Simulation summary

## hexagonal NbWS₄ (#187), neutral tungsten interstitial, 24 atoms/cell
PBE+D3(BJ) results
remark: doubtful: the average over energy may be far from the value at the Fermi level itself, and can even change the other way
N(E) within ~0.4 eV of EF: 0.314 states/eV per atom

## cubic YRh₂ (#227), lanthanum at the yttrium position, 25% La substitution
DFT (r2SCAN) results
N(E) within ~0.4 eV of EF: 0.650 states/eV per atom

## trigonal CoNi₂Al₃ (#164), tin at the aluminum position (next to 2 Co and 6 Ni), 1-in-18 replacement
DFT-PBEsol results
N(E) within ~0.4 eV of EF: 0.578 states/eV per atom

## tetragonal Hf₃Ge₂ (#127)
DFT (r2SCAN) results
N(E) within ~0.4 eV of EF: 0.565 states/eV per atom

## Si2CGe (P-4m2), As substituting for Ge, 1 in 8
DFT-PBEsol results
N(E) within ~0.4 eV of EF: 0.145 states/eV per atom

## cubic ScNi₂ (#227), neutral scandium antisite on the nickel site, 24 atoms/cell
DFT (r2SCAN) results
N(E) within ~0.4 eV of EF: 0.735 states/eV per atom

## orthorhombic Li₂ScTa (#25), zinc at the lithium position (next to 6 Li, 4 Sc and 2 Ta), 25% Zn substitution
DFT-PBE results
N(E) within ~0.4 eV of EF: 0.761 states/eV per atom

## hexagonal ReB₂ (#194), molybdenum at the rhenium position, 25% Mo substitution
optB88-vdW results
N(E) within ~0.4 eV of EF: 0.277 states/eV per atom

## hexagonal LaPt₅ (#191)
DFT-PBEsol results
N(E) within ~0.4 eV of EF: 0.640 states/eV per atom

## rhombohedral Hf₂Ti₃CN₄ (#166)
vdW-DF-cx results
N(E) within ~0.4 eV of EF: 0.368 states/eV per atom

## monoclinic TaAsP (#12), neutral arsenic antisite on the tantalum site, 36 atoms/cell
DFT-PBEsol results
N(E) within ~0.4 eV of EF: 0.242 states/eV per atom

## tetragonal LiMnAs (#129)
DFT-PBE results
N(E) within ~0.4 eV of EF: 0.127 states/eV per atom
maximum local spin moment: 4.076 Bohr magnetons
experimental value: ordered moment 3.72 μB (tetragonal, antiferromagnetic, for Mn, 1.6 K, neutron powder diffraction)

## RhAl (R-3m)
vdW-DF-cx results
remark: doubtful
N(E) within ~0.4 eV of EF: 0.298 states/eV per atom

## tetragonal InBSb₂ (#115)
DFT-PBE results
N(E) within ~0.4 eV of EF: 0.194 states/eV per atom

## tetragonal Pt₃Al (#127), neutral aluminum-site vacancy, 32 atoms/cell
DFT-PBEsol results
N(E) within ~0.4 eV of EF: 0.634 states/eV per atom

## ZrSi2 (Cmcm), Ge substituting for Si (next to 4 Si and 4 Zr), 5% Ge
DFT (r2SCAN) results
N(E) within ~0.4 eV of EF: 0.231 states/eV per atom